## Fe2 Na2 O1 Se2 [#139]
hybrid DFT (HSE06) results
largest spin moment on one atom: 3.450 μB
lab value: ordered moment 3 μB (powder, for Fe, 57Fe Mössbauer hyperfine field extrapolated to 0 K)